With PBE+D3(BJ), we obtain for InGa2AlSe4 (space group P3m1) an average volume per atom of 26 Å^3/atom.

With DFT-PBE, we obtain for GaTa (space group Cmmm) a density of states within about 0.2 eV of the Fermi energy of 0.406 states/eV per atom and an average Fermi velocity of 5.502 10⁵ m/s.

With PET-MAD-S 1.6 (machine-learned potential), we obtain for monoclinic Ta₈CN₇ (space group Pm, No. 6) ([100] axis strained uniaxially by +1.5%) a strain energy per atom of 2.443 meV per atom and an axial stress under uniaxial loading (tensile positive) of 4.023 GPa.

Calculations on hexagonal ZrWN₂ (space group P6̄m2, No. 187) with LAK (remark: doubtful: it includes the strain energy of another functional's geometry) yield a formation energy from the elements of -0.9 eV atom⁻¹.

Calculations on CdHF (space group F-43m) with HSE06@PBE yield a calculated E_gap of 3.3 eV.

Calculations on orthorhombic ordered Sn₀.₅Ge₀.₅Sc₂Te₄ (space group C222, No. 21) ((001)-plane biaxial strain: +3%) with DFT-PBE yield a d_max from Ge to its first coordination shell of 3.157 Å and an out-of-plane strain normal to (001) of -2.079 %.

With PBE+D3(BJ), we obtain for MoSeTe (space group P63mc) a single-crystal elastic constant C13 of 15.62 GPa, a single-crystal elastic constant C33 of 72.11 GPa, a single-crystal elastic constant C44 of 26.99 GPa and a Voigt-Reuss-Hill Poisson ratio ν_VRH of 0.192.

With DFT-PBEsol, we obtain for cubic InN an average volume per atom of 15 Å^3/atom. Measurements on InN (P63mc) find a volume of 15.39 Å³/atom (diffraction).